First-principles data

According to DFT-PBEsol, ordered Ga0.5Al0.5P (space group C2/m) (remark: without LO-TO splitting) has a highest zone-center phonon of 463 cm-1.
At the MACE-MPA-0 (machine-learned potential) level, Ba2In2O5 (space group Ima2) (+2% equibiaxial strain in (001)) shows an energy relative to the unstrained cell of 7.207 meV/atom and a mean in-plane stress, positive in tension of 3.155 GPa.
According to DFT-PBEsol, MgPt2In (space group I4/mmm) has a formation energy of -0.67 eV/atom.
According to DFT-r2SCAN, Mn2NiAl3 (space group P4/mmm) (remark: doubtful; without LO-TO splitting) has a highest zone-center phonon of 332 cm-1.
According to SevenNet-0 (machine-learned potential), Nb3Ru4Ir (space group I4/mmm) has a bulk modulus of 232 GPa.
According to DFT-HSE06, Rb2AuCuSe2 (space group C2/m) (in the Cs2AuCuSe2 lattice) has a theoretical band gap of 2.33 eV.
At the HLE16 level, LiAgLuBiTe4 (space group P2/m) shows a mean electronic relative permittivity of 11.98 and a long-wavelength refractive index (mean over directions) of 3.462.
According to DFT-HSE06, RbAlIn2I6 (space group R3) has a theoretical band gap of 2.65 eV.
At the PET-OMAD-S (machine-learned potential) level, NbV2Al3 (space group C2/m) shows a volume of 14.7 Å³/atom.
According to DFT-PBEsol, Ba2Ag (space group I4/mmm) has an elastic constant C13 of 9.30 GPa, an elastic constant C33 of 26.92 GPa, an elastic constant C44 of 9.31 GPa, a Poisson's ratio (Hill average) of 0.252, a longitudinal speed of sound in a polycrystal of 2.435 km/s and a transverse speed of sound in a polycrystal of 1.403 km/s.
At the PET-OMat-S (machine-learned potential) level, CaZn2AlSi (space group Imm2) shows a bulk modulus of 64 GPa.
According to r2SCAN+SOC, HgMoO4 (space group C2/c) (+2.4% equibiaxial strain in (100)) has a volume of 14.2 Å³/atom. Experimentally, unstrained HgMoO4 (C2/c) has a volume of 13.58 Å³/atom (diffraction).
According to RS-DDH, KLaO2 (space group R3m) has a theoretical band gap of 6.12 eV.
According to DFT-PBEsol, Sn3Ge8C (space group P3m1) has a volume of 23.8 Å³/atom.
According to PBEsol+D3, AsSI (space group P21/m) has a lowest optical phonon at the zone centre (negative if imaginary) of 72.76 cm⁻¹.
At the DFT-PBEsol level, InAlSTe (space group Pm) (-0.5% equibiaxial strain in (001)) shows a longest distance from Al to its first shell of neighbours of 2.721 Å and a strain normal to the (001) plane of 0.252 %.
According to WC, Au3VSe4 (space group P-43m) (remark: without LO-TO splitting) has a highest zone-center phonon of 279 cm-1.
According to DFT-r2SCAN, SrLaAg2Ga2 (space group P-3m1) has a volume of 25.3 Å³/atom.
At the DFT-r2SCAN level, Hf2InN (space group R-3m) shows a formation energy of -1.09 eV/atom.
According to AM05, CaLa2PtAl3Ge2 (space group Amm2) has a formation energy of -0.79 eV/atom.
At the HISS level, Ag4SrAs2 (space group R-3m) shows a theoretical band gap of 0.00 eV.
According to AM05, GaAlAsSb (space group P3m1) (-2.4% equibiaxial strain in (0001)) has a theoretical smallest direct gap of 0.381 eV.
According to PET-OMat-S (machine-learned potential), Cr5Ta (space group P6/mmm) (remark: without LO-TO splitting) has a highest zone-center phonon of 383 cm-1.
At the DFT-PBEsol level, GaAl4As5 (space group I-4m2) (on the lattice of GaAl4P5) shows a theoretical smallest direct gap of 1.230 eV.